Computed values

NpCdI₆ (space group P3̄1m) was studied in r²SCAN+rVV10, where its largest spin magnetic moment in an atom-centered sphere equals 3.15 μB.
Within r²SCAN+rVV10, URbCs₂Se₄ (space group P2/m) is found to have a largest spin magnetic moment in an atom-centered sphere of 1.34 μB.
Au₆Pd₅Mn (space group Immm) was studied in r2SCAN, where its largest spin magnetic moment in an atom-centered sphere equals 4.34 μB.
Ga₄Fe₂Zr₃ (space group C2/m) was studied in r2SCAN, where its largest spin magnetic moment in an atom-centered sphere equals 2.59 μB.
FeRbSe₂ (space group C2/c) was studied in r²SCAN+rVV10, where its largest spin magnetic moment in an atom-centered sphere equals 3.34 μB. In experiments on it, the ordered moment is 2.66 μB (powder, for Fe, neutron diffraction).
V₂Sc₃Si₃ (space group P6₃/mcm) was studied in r2SCAN, where its largest spin magnetic moment in an atom-centered sphere equals 1.44 μB and its ΔE (lowest non-altermagnetic order minus lowest altermagnetic order) equals -19 meV per magnetic atom.
C₂H₃MnN₉O (space group P2₁/c) was studied in r²SCAN+rVV10, where its largest spin magnetic moment in an atom-centered sphere equals 4.20 μB, its mean spin splitting ⟨ΔEs⟩ of the filled bands (topmost 1 eV) equals 0.011 eV, its average spin splitting in the lowest 1 eV of unoccupied states equals 0.014 eV and its ΔE (lowest non-altermagnetic order minus lowest altermagnetic order) equals 1.0 meV per magnetic atom.
ZnCo₂Sc₅ (space group I4/mcm) was studied in r2SCAN, where its largest spin magnetic moment in an atom-centered sphere equals 0.64 μB.